DFT results

In experiments on ZnO (P63mc), the band gap is 3.37 eV (powder, 10 K, photoluminescence). Calculations on zincite (ZnO) with HSE06 hybrid DFT yield a computed band gap of 2.55 eV.

With r2SCAN meta-GGA, we obtain for Ga15RuON15 in Cm a computed band gap of 0.50 eV.

Calculations on K4WTcSb2F24 in Pmmm with HSE06 hybrid DFT yield a computed band gap of 1.26 eV.

Calculations on trigonal RbTaTeO₆ in P-31c with HSE06 hybrid DFT yield a computed band gap of 4.12 eV.

Calculations on orthorhombic NiZn₂ in Cmcm with r2SCAN meta-GGA yield a computed band gap of 0.00 eV.

With HSE06 hybrid DFT, we obtain for monoclinic TiSnMoO₇ in P2₁/c a computed band gap of 2.87 eV.

With DD-r²SCANH with spin-orbit coupling, we obtain for monoclinic Cd₇Zn₂(OH)Se₂S₆Cl in P2₁/m a computed band gap of 2.79 eV.

With B3LYP, we obtain for triclinic Bi₅GaSi₆O₂₁ in P1 a computed band gap of 5.01 eV.